Calculated properties

Q: What does vdW-DF-C09 give for AgAlGeS4 (I-4) (-2% uniaxial strain along [001])?
A: The computed minimum vertical band gap is 2.284 eV.

Task: estimate the r²SCAN result for tetragonal Al$_6$VCrMn$_8$ (I4/mmm) (remark: doubtful).
Answer: bulk modulus B 87 GPa

Q: What does rev-vdW-DF2 give for monoclinic ZrS$_2$Br$_2$ (C2/m) (remark: doubtful)?
A: The m$_e$* is 1.59 m_e.

Task: estimate the EAM (force field) result for NiAg8 (I4/mmm) (+6.75% shear strain between [001] and [100]).
Answer: E(ε) − E(0) 12.49 meV/atom and tangential stress 3.558 GPa

Task: estimate the HSE06+BSE result for cristobalite-type germania (P4$_1$2$_1$2) (-1% uniaxial strain parallel to [100]).
Answer: binding energy of the lowest zero-momentum exciton 0.980 eV and BSE refractive index at 589 nm 1.748
Measurements on unstrained GeO2 (quartz, P3121) find a refractive index of 1.735.

Q: What does r²SCAN give for titanite-type CaGe$_2$O$_5$ (C2/c) (-1.2% (100) biaxial strain)?
A: The directionally averaged hole effective mass (harmonic mean) is 2.555 m_e, the E(ε) − E(0) is 4.014 meV/atom and the mean biaxial stress (tension positive) is -4.295 GPa.

Task: estimate the HSE06+BSE result for monoclinic PbC$_2$O$_4$ (lead oxalate) (C2/c) (+0.8% (010) biaxial strain).
Answer: binding energy of the lowest zero-momentum exciton 1.571 eV and BSE refractive index at 589 nm 2.076

Task: estimate the r²SCAN result for orthorhombic In$_6$TaVO$_8$ (Pmm2).
Answer: computed bandgap energy 1.34 eV

Q: What does r²SCAN give for cubic PuTl$_3$ (Pm$\bar{3}$m)?
A: The net magnetic moment μ is 0.00 Bohr magnetons per atom.

Task: estimate the LDA result for trigonal CsCaSbCl$_6$ (P312) (remark: doubtful: it relaxed to a cell whose proportions differ from the given one's by over 8%).
Answer: m$_e$* 0.87 m_e

Q: What does WC give for orthorhombic Sc$_4$C (Cmce) (in the Sc$_4$O lattice)?
A: The computed bandgap energy is 0.00 eV.

Task: estimate the MACE-MPA-0 (machine-learned potential) result for Sn2TaZrO6 (R3m).
Answer: Voigt–Reuss–Hill shear modulus 30.53 GPa, Young's modulus (Voigt–Reuss–Hill average) 82.63 GPa, Voigt-Reuss-Hill Poisson ratio ν$_{VRH}$ 0.353, longitudinal sound velocity v$_l$ (polycrystalline) 4.455 km/s, aggregate shear-wave velocity V$_S$ 2.121 km/s and θ$_D$ from the mean sound velocity 289.2 K

Task: estimate the mBEEF result for tetragonal HfIr (P4/mmm) (in the NbIr lattice).
Answer: computed bandgap energy 0.00 eV

Q: What does vdW-DF3-opt2 give for tetragonal ZrRhAl$_5$ (P4/mmm) (-0.8% (100) biaxial strain)?
A: The cell volume per atom is 16.8 Å³ per atom.

Task: estimate the GGA-PBEsol result for BaCa2Sc4O9 (R-3m) (remark: without LO-TO splitting).
Answer: maximum zone-center phonon frequency (no LO-TO splitting) 759 cm^-1

Task: estimate the r2SCAN+D3(BJ) result for monoclinic C$_2$H$_8$FN$_4$O$_4$P (Cc) (at a pressure of 4.5 GPa).
Answer: unit-cell edge length a 6.596 Å, unit-cell parameter b 6.379 Å, c-axis lattice parameter 15.05 Å, crystallographic density D$_x$ 2.166 g cm⁻³, mean NN distance 1.147 Å and d$_{min}$(H–first shell) 1.005 Å
When C2H8FN4O4P (Cc) is measured, a = 6.657, b = 6.995, c = 16.288 Å (single crystal, 119.8 K, single-crystal X-ray diffraction, on the paper's own axes).